Computed values

mBEEF run on NaAsSe2 [R-3m] finished: calculated energy gap = 1.11 eV [experimental value: NaAsSe2 (gamma, monoclinic Pc): band gap = 1.87 eV (powder, 300 K, diffuse reflectance)]
PBEsol run on orthorhombic MgSiN2 [Pna21], +2.25% biaxial strain in the (100) plane finished: ΔE vs. the undeformed cell = 11.38 meV/atom, average of the two in-plane principal stresses (tension taken as positive) = 7.455 GPa